First-principles data

We ran DSH on BeMg2Zn2Te5 (R3m) (+2.4% uniaxial strain along [1-100], other dimensions held) and found that its calculated Eg^dir is 3.017 eV.
When silicon(IV) fluoride (SiF4) (I-43m, #217) is calculated with HSE06+D3, the calculated Eg^dir is 10.86 eV.
We ran DSH on SrCaC4N4S4 (C2) and found that its calculated Eg^dir is 6.385 eV.
We ran HSE12s on Al4PAs2Sb (R3m) (at 1.5 GPa) and found that its calculated Eg^dir is 1.400 eV.
When CuAu-type copper indium disulfide is calculated with HSE06, the calculated Eg^dir is 1.200 eV. Experimentally, CuInS2 (chalcopyrite, I-42d) has a band gap of 1.5 eV (298 K).
When Al4N3P (Cm, #8) is calculated with SCAN, the calculated Eg^dir is 0.866 eV.
When wurtzite indium monophosphide (uniaxially strained by +0.5% along [1-100]) is calculated with B3PW91, the calculated Eg^dir is 1.614 eV. As measured, InP (P63mc) has a band gap of 1.42 eV (nanostructure, 300 K, photoluminescence).
We ran ωB97X on InGa2N3 (P3m1, #156) ((0001) biaxial strain, ε = -1.2%) and found that its calculated Eg^dir is 6.312 eV.